Simulation summary

Mg$_5$RhZn in P4/mmm, #123
functional: HSE12s
remark: without LO-TO splitting
highest phonon wavenumber at q = 0 (without LO–TO splitting): 290 cm^-1

C$_{10}$H$_{10}$FeN$_4$O$_{10}$ in P-1, #2
functional: LDA+U
V/N: 9 A^3/atom
experiment: volume 10.39 Å³/atom (298 K, diffraction)

beta-InSe in P6$_3$/mmc, #194, [0001] axis strained uniaxially by -1%
functional: PET-MAD-S 1.6+D3(BJ) (machine-learned potential)
lowest optical-branch frequency at the BZ center (negative for an imaginary mode): 18.88 cm^-1

C$_7$H$_6$N$_4$Se in P-1, #2
functional: r2SCAN+rVV10
formation energy from the elements: 0.1 eV/atom

HfGeN$_2$O in Cc, #9
functional: hybrid DFT (HSE06)
d$_{min}$(O–first shell): 1.754 Å
maximum first-shell O–neighbour separation r$_{max}$: 1.922 Å

Ca$_2$BiI in P3m1, #156
functional: GW (G0W0 from PBE)
calculated E$_g$: 2.1 eV

MnFe in Cmmm
functional: DFT (r2SCAN)
magnetic moment per atom: 3.3 μB per atom

LaNiO3 in R-3c, -1.2% uniaxial strain along [1-100]
functional: DFT (r2SCAN)
calculated E$_g$: 0.0 eV
experiment: unstrained LaNiO3 (R-3c): band gap 0 eV (a metal, no gap)

K$_2$MoOCl$_5$ in I4mm, #107, -3% axial strain along [100] at fixed cross-section
functional: DFT (PBEsol)
remark: doubtful
CBM effective mass: 1.47 m₀

Ga$_2$Sb$_2$STe$_5$, two-dimensional (2D) nanosheet
functional: rev-vdW-DF2
remark: doubtful
workfunction: 4.9 eV

Co$_5$Ge$_3$ in Cmmm, #65
functional: DFT (r2SCAN)
remark: doubtful
formation energy from the elements: 0.0 eV/atom

CoNi$_5$ in C2/m, #12, (001) in-plane biaxial strain of +2%
functional: MEAM (force field)
strain energy per atom: 10.12 meV atom⁻¹
half-trace of the in-plane stress tensor (compression negative): 6.986 GPa